First-principles data

monoclinic dibarium trisilicate (P2<sub>1</sub>/c); vdW-DF2 (remark: doubtful: it includes the strain energy of another functional's geometry); formation enthalpy -3.20 eV/atom [lab value: formation enthalpy = -4194 kJ/mol (298 K, calorimetry)]
W3Ni2N (P4132); PBEsol; formation enthalpy -0.28 eV/atom